{"compound": "LaYIr₂Zn", "space_group": "Pmmn", "system": "external pressure of 6 GPa", "method": "r2SCAN meta-GGA", "density of states within about 0.4 eV of the Fermi energy [states/eV per atom]": 0.516}
{"compound": "Co₂Cu₅Ni₅", "space_group": "C2/m", "system": "(001) in-plane biaxial strain of +1.5%, no out-of-plane cell relaxation", "method": "DFT (PBEsol)", "spin polarisation near the Fermi level [%]": -54.25, "largest atomic spin magnetic moment [μ_B]": 1.759, "energy difference ΔE with respect to the unstrained lattice [meV atom⁻¹]": 6.363, "avg. in-plane stress (+ = tension) [GPa]": 6.068}
{"compound": "monoclinic tungsten trioxide", "space_group": "P2₁/c", "system": "(010) in-plane biaxial strain of +1.5%, no out-of-plane cell relaxation", "method": "HSE06 hybrid DFT", "CBM effective mass [mₑ]": 0.37, "experiment": "unstrained WO3 (P21/c): electron mass 0.9 m_e (298 K, approximate value)"}
{"compound": "Mg₇ZnO₈", "space_group": "R3̄m", "method": "LMBJ", "CBM effective mass [mₑ]": 0.63}
{"compound": "NbPt", "space_group": "P2/m", "system": "+1.12% shear strain between [001] and [010]", "method": "SevenNet-0 (machine-learned potential)", "energy difference ΔE with respect to the unstrained lattice [meV atom⁻¹]": 0.323, "τ [GPa]": 0.552}
{"compound": "MnPt2Cd", "space_group": "P4/mmm", "method": "DFT-LDA", "ΔEf [eV atom⁻¹]": -0.29}
{"compound": "Nb₂Mn₃Al", "space_group": "Cmmm", "method": "r2SCAN meta-GGA", "theoretical density [g/cm^3]": 6.862, "nearest-neighbor distance averaged over all atoms [Å]": 2.671, "a [Å]": 4.379, "cell length b [Å]": 13.03, "lattice parameter c [Å]": 3.203, "average Nb-site bond length (8 nearest neighbors) [Å]": 2.694}
{"compound": "C₂₂H₁₂N₂O₂S", "space_group": "P1̄", "system": "external pressure of 1 GPa", "method": "PBEsol+D3(BJ)", "remark": "doubtful", "harmonic mean of the directional hole effective masses [mₑ]": 5.613}
{"compound": "La₃NiN₃", "space_group": "P4/mmm", "method": "r2SCAN meta-GGA", "elastic modulus C33 [GPa]": 274.2, "elastic modulus C44 [GPa]": 36.16, "Hill-averaged Poisson ratio": 0.307, "longitudinal sound velocity vl (polycrystalline) [km/s]": 5.354, "S-wave velocity of the polycrystalline material [km/s]": 2.828, "Debye temperature (elastic) [K]": 362.1}
{"compound": "Y5ZrZn6", "space_group": "Immm", "method": "r2SCAN meta-GGA", "mean atomic volume [Å³/atom]": 21.8}
{"compound": "C₅H₄F₂OS₂", "space_group": "C2/c", "method": "SevenNet-0+D3(BJ) (machine-learned potential)", "lowest q = 0 optical phonon frequency ν_opt (minus sign if imaginary) [1/cm]": 39.74}
{"compound": "Ba₂GaNbO₆", "space_group": "P4/mmm", "system": "uniaxial [100] strain of -2.4%, laterally clamped", "method": "HSE06 hybrid DFT", "lowest q = 0 optical phonon frequency ν_opt (minus sign if imaginary) [1/cm]": -133.4}
{"compound": "Fe₂Ni₉Pb", "space_group": "P4/mmm", "system": "constrained to the Fe₂Ni₉Ge lattice", "method": "r²SCAN+rVV10", "density of states within about 0.4 eV of the Fermi energy [states/eV per atom]": 0.544, "spin polarisation near the Fermi level [%]": -45.58, "largest atomic spin magnetic moment [μ_B]": 3.158}
{"compound": "Mn₂IrCo₂PdGa₂", "space_group": "P4̄m2", "system": "(001) in-plane biaxial strain of +2.4%, no out-of-plane cell relaxation", "method": "BEEF-vdW", "density of states within about 0.2 eV of the Fermi energy [states/eV per atom]": 0.348, "spin polarisation near the Fermi level [%]": 53.62, "largest atomic spin magnetic moment [μ_B]": 3.389}
{"compound": "BaSn", "space_group": "P6₃/mmc", "method": "DFT (PBEsol)", "ΔEf [eV atom⁻¹]": -0.53}
{"compound": "TaW3Se8", "space_group": "Imm2", "system": "+1% uniaxial strain along [100]", "method": "r²SCAN+D3(BJ)", "mean atomic volume [Å³/atom]": 21.0}
{"compound": "MgZnO2", "space_group": "Cm", "system": "-0.8% biaxial strain in the (001) plane", "method": "HSE06@PBE", "computed electronic band gap [eV]": 3.66, "experiment": "Mg0.5Zn0.5O (alloy): band gap 4.5 eV (film)"}
{"compound": "Mo4GaTe4Se4", "space_group": "F-43m", "system": "+1.5% biaxial strain in the (001) plane, other dimensions held", "method": "r2SCAN meta-GGA", "density of states within about 0.4 eV of the Fermi energy [states/eV per atom]": 0.466, "spin polarisation near the Fermi level [%]": -21.89, "largest atomic spin magnetic moment [μ_B]": 0.234}
{"compound": "Ca2MgNi4Al3", "space_group": "P-4m2", "system": "+0.8% uniaxial strain along [001]", "method": "DFT (PBEsol)", "remark": "doubtful", "density of states within about 0.2 eV of the Fermi energy [states/eV per atom]": 0.597}
{"compound": "RbKNaSb", "space_group": "P6₃mc", "method": "SOGGA", "mean atomic volume [Å³/atom]": 38.3}
{"compound": "CuCr₅Se₈", "space_group": "F4̄3m", "system": "ε_biax = -1.2% in the (001) plane", "method": "PBEsol+DMFT", "maximum long-time d-shell magnetic moment in the paramagnetic phase [μ_B]": 3.901, "highest instantaneous on-site magnetic moment of the d electrons [μ_B]": 4.057}
{"compound": "MnZn₃Te₂Se₂", "space_group": "Cmm2", "method": "HSE06 hybrid DFT", "remark": "not the ground state", "mean atomic volume [Å³/atom]": 26.9}
{"compound": "InAl₂P₂As", "space_group": "Imm2", "method": "r²SCAN+SOC", "mean atomic volume [Å³/atom]": 22.9}
{"compound": "PtTi", "space_group": "C2/m", "method": "DFT (PBEsol)", "mean atomic volume [Å³/atom]": 15.3, "experiment": "PtTi (Pm-3m): volume 16.26 Å³/atom (diffraction)"}